Simulation summary

vdW-DF3-opt2 run on Fe3Al2Si4 in Cmcm finished: volume = 12 Å^3/atom; vs observed: volume = 12.81 Å³/atom (293 K, diffraction)
r2SCAN+rVV10 run on D022 Al3V in I4/mmm, #139 finished: local spin moment on V = 0.00 Bohr magnetons
optB86b-vdW run on orthorhombic Ga4Bi2O9 in Pbam, #55 finished: computed minimum vertical gap between the valence and conduction bands = 2.88 eV; vs observed: band gap = 2.75 eV (powder)
B3LYP run on cubic NiO in Fm-3m, #225 finished: local spin moment on Ni = 1.64 Bohr magnetons; vs observed: ordered moment = 1.94 μB (for Ni, at 2 K, by neutron diffraction, on a powder)
PBE+D3 run on B2 CuSc finished: a = 3.203 Å; vs observed: a = 3.256 Å (CsCl type, 298 K)
HSE06+D3 run on Mg4Nb2O9 in P-3c1 finished: computed bandgap energy = 5.4 eV
r2SCAN0 run on monoclinic CdNa2Ge2S6 in Cc, #9 finished: a = 7.341 Å, unit-cell edge length b = 12.650 Å, c = 11.613 Å, angle β between lattice vectors a and c = 98.70 °
r2SCAN0 run on double perovskite NbAlCa2O6 finished: formation energy per atom = -3.3 eV per atom
revTPSS run on rutile GeO2 in P42/mnm finished: G (polycrystalline average) = 134 GPa, isotropic modulus of elasticity E = 338 GPa, isotropic Poisson's ratio = 0.260, elastic tensor component C11 = 297 GPa, elastic tensor component C12 = 179 GPa, elastic tensor component C13 = 171 GPa; vs observed: shear modulus = 150 GPa (tetragonal, isotropic average), Young's modulus = 378 GPa (tetragonal), Poisson's ratio = 0.26 (tetragonal, isotropic average), C11 = 337.2 GPa (single crystal, ultrasonics), C12 = 188.2 GPa (single crystal, ultrasonics), C13 = 187.4 GPa (rutile structure, 298 K)
DFT (LDA) run on zinc-blende CuI finished: elastic tensor component C33 = 70.9 GPa, elastic tensor component C44 = 26.8 GPa, elastic tensor component C66 = 26.8 GPa; vs observed: C44 = 18.2 GPa (sphalerite)
DFT (LDA) run on C15 Ir2Lu finished: formation energy per atom = -0.8 eV per atom
revTPSS run on orthorhombic Rh2Si in Pnma, #62 finished: local spin moment on Rh = 0.00 Bohr magnetons